Y3In3ZrTe8 (space group R-3m); DFT (r2SCAN); energy of formation -1.14 eV per atom
Cu$_{2}$HgSe$_{2}$SnTe$_{2}$ (space group #42); r²SCAN+SOC (remark: doubtful: it includes the strain energy of another functional's geometry); energy of formation -0.25 eV per atom
F$_{6}$MnTi (space group #2); vdW-DF2 (remark: doubtful: it includes the strain energy of another functional's geometry); energy of formation -3.29 eV per atom
MgSnPAs (space group R3m); DFT (LDA); energy of formation -0.24 eV per atom
SiTiV (space group #129); WC; energy of formation -0.43 eV per atom
AlB2-type B$_{2}$Y; RPA@r²SCAN; energy of formation -0.65 eV per atom
N$_{4}$TaW$_{3}$ (space group #38); DFT-PBEsol; energy of formation -0.54 eV per atom
As$_{2}$B$_{3}$InP$_{2}$ (space group #156); DFT (r2SCAN); energy of formation -0.15 eV per atom
Cd$_{4}$Pb$_{2}$SSe$_{3}$Te$_{2}$ (space group #5); DFT-PBEsol; energy of formation -0.38 eV per atom
cubic Mg$_{2}$Si; RPA@r²SCAN; energy of formation -0.22 eV per atom [lab value: formation enthalpy = -67 kJ/mol]
CaNi$_{3}$Si$_{6}$Sr$_{2}$ (space group #12); hybrid DFT (HSE06); energy of formation -0.56 eV per atom
ScNbO4 (space group I41/a); mBEEF (remark: doubtful: it includes the strain energy of another functional's geometry); energy of formation -3.35 eV per atom
AgGa$_{3}$In$_{2}$S$_{4}$Se$_{4}$ (space group #3); DFT-PBEsol; energy of formation -0.53 eV per atom
InTaO4 (space group Cmmm); DFT (LDA); energy of formation -2.66 eV per atom
Al$_{2}$Co$_{2}$LaPt (space group #66); PET-OMat-S (machine-learned potential); energy of formation -0.63 eV per atom
TiIrRhCu (space group Pmmm); SOGGA11; energy of formation -0.53 eV per atom
Cu$_{4}$Ga$_{2}$Y (space group #139); hybrid DFT (HSE06) (remark: doubtful: it includes the strain energy of another functional's geometry); energy of formation -0.32 eV per atom
YAgP (space group P-6m2); DFT (LDA); energy of formation -0.86 eV per atom
CaCdCuLa (space group #216); DFT (r2SCAN); energy of formation -0.21 eV per atom
corundum-type Mn2O3 (space group R-3c); DFT (r2SCAN); energy of formation -2.03 eV per atom [lab value: Mn2O3 (cubic, Ia-3): formation enthalpy = -958 kJ/mol (298 K)]
Ti2MoS5Se (space group Cm); DFT (LDA) (remark: doubtful: it includes the strain energy of another functional's geometry); energy of formation -1.30 eV per atom
AuLaO (space group #129); DFT-PBEsol; energy of formation -2.20 eV per atom
Al$_{2}$InP$_{3}$ (space group #9); DFT (LDA) (remark: doubtful: it includes the strain energy of another functional's geometry); energy of formation -0.47 eV per atom
PSrY$_{2}$ (space group #166); optB88-vdW; energy of formation -0.75 eV per atom